compound  space group  system  experimental value  theory  remark  computed band gap [eV]
wurtzite gallium phosphide  P63mc, #186  -  GaP (P63mc): band gap = 2.19 eV (nanostructure, film, 10 K, photoluminescence excitation)  r²SCAN  -  1.73
GaAlO3  R-3c, #167  substitutionally disordered alloy  GaAlO3 (alloy, R-3c): band gap = 6.45 eV (film, XPS energy-loss onset)  HSE  -  5.94
nickel disulfide  P21/c, #14  -  NiS2 (cubic pyrite, Pa-3): band gap = 0.5 eV (optical spectroscopy)  r²SCAN+rVV10  -  0.00
Sr2V0.5Cr0.5O4  I4/mmm  random alloy  -  HSE  -  1.55
TiS1.486Se0.514  P-3m1, #164  substitutionally disordered alloy  -  HSE  -  0.47
Ba8HfTi7O24  I4mm, #107  -  -  r²SCAN  -  2.25
Ca4Bi0.467As1.533O  I4/mmm, #139  substitutionally disordered alloy  -  HSE  -  1.77
Ca0.75Y0.25VO3  Pnma, #62  substitutionally disordered alloy  -  HSE  -  1.32
ordered ScTe0.5S0.5  R3m, #160  -  -  r²SCAN  -  0.00
Cu4TiS4  I-42m, #121  -  -  r²SCAN  -  1.60
Cu2HgSiSe3.583S0.417  Pmn21, #31  substitutionally disordered alloy  -  HSE  -  1.11
In1.792Ga0.208O3  R-3c, #167  substitutionally disordered alloy  -  HSE  -  2.78
Ni0.25Fe0.75CO3  R-3c, #167  substitutionally disordered alloy  -  HSE  -  3.44
Sr2V0.733Rh0.267O4  I4/mmm  random alloy  -  HSE  -  1.51
Ca2TiO4  Pnma, #62  -  -  r²SCAN  -  4.76
FeCrO3  R-3c  random alloy  undoped FeCrO3 (alloy, R-3c): band gap = 1.67 eV (diffuse reflectance at room temperature)  HSE  -  3.06
Ti2GeN  P63/mmc, #194  -  -  r²SCAN  -  0.00
Ag0.5Cu0.5InSe2  I-42d, #122  substitutionally disordered alloy  Ag0.5Cu0.5InSe2 (alloy, I-42d): band gap = 1.14 eV (film, optical absorption)  HSE  -  0.83
niobium monosulfide  P-6m2, #187  -  -  r²SCAN  -  0.00
cesium tetrathioarsenate  Pnma, #62  -  -  r²SCAN+rVV10  -  2.69
Ge3As2P  C2/m, #12  -  -  r²SCAN+rVV10  -  0.65
Sn0.619S0.381O2  P42/mnm, #136  substitutionally disordered alloy  -  HSE  The cell didn't keep the structure that is given, since its atoms moved up to 1.0 Å from their sites, so its values are those of a distorted form; Its mixing energy is beyond any such alloy's, so the calculation probably failed  1.63
Mn2BrCl3  C2/m  -  -  r²SCAN+U+rVV10  -  3.61
Sr0.5Ba1.5Ti6O13  C2/m, #12  substitutionally disordered alloy  -  HSE  -  1.38
BaMo0.75Nb0.25O3  P4/mmm, #123  substitutionally disordered alloy  -  HSE  -  0.53
Zr3AlC2 MAX phase  -  -  -  r²SCAN  -  0.00
GaP0.967N0.033  P63mc  random alloy  -  HSE  -  2.09
BN0.969As0.031  F-43m  random alloy  -  HSE  -  4.93
PbSe0.889S0.111  Fm-3m, #225  substitutionally disordered alloy  -  HSE  -  0.73
RbOs2O6  Fd-3m, #227  -  band gap = 0 eV (a metal, no gap)  r²SCAN  -  0.00
Sn0.733Y0.267Te  Fm-3m, #225  substitutionally disordered alloy  -  HSE  The cell didn't keep the structure that is given, since its atoms moved up to 1.8 Å from their sites and it was strained by 9%, so its values are those of a distorted form  0.50
Zn0.25Fe0.75V2O4  I41/a, #88  substitutionally disordered alloy  -  HSE  -  2.27